Calculated properties

rhombohedral Ta$_{3}$V$_{2}$ in R-3m, no. 166; GAM; volume: 16.5 A^3/atom
orthorhombic Mo$_{3}$Nb$_{5}$ in Cmmm, no. 65; DFT (r2SCAN); volume: 17.0 A^3/atom
orthorhombic AlGa$_{2}$InSb$_{4}$ in Amm2, no. 38, (100)-plane biaxial strain: -3%; MACE-MPA-0 (machine-learned potential); volume: 30.2 A^3/atom
Li2HgTe2 in I4/mmm; DFT (PBEsol); volume: 29.3 A^3/atom
cubic BaGa$_{2}$ in Fd-3m, no. 227; MS-PBEl; volume: 24.7 A^3/atom
tetragonal BCuInRh$_{2}$ in P4/mmm, no. 123; DFT (PBEsol); volume: 13.3 A^3/atom
tetragonal HfO$_{4}$Si in I4$_{1}$/amd, no. 141, uniaxial strain ∥ [110]: -3%; DFT (r2SCAN); volume: 10.7 A^3/atom [experiment: unstrained HfO4Si (I41/amd): volume = 10.73 Å³/atom (diffraction)]
trigonal HfMo$_{2}$N$_{6}$Nb$_{3}$ in P3m1, no. 156; r2SCAN+SOC; volume: 10.6 A^3/atom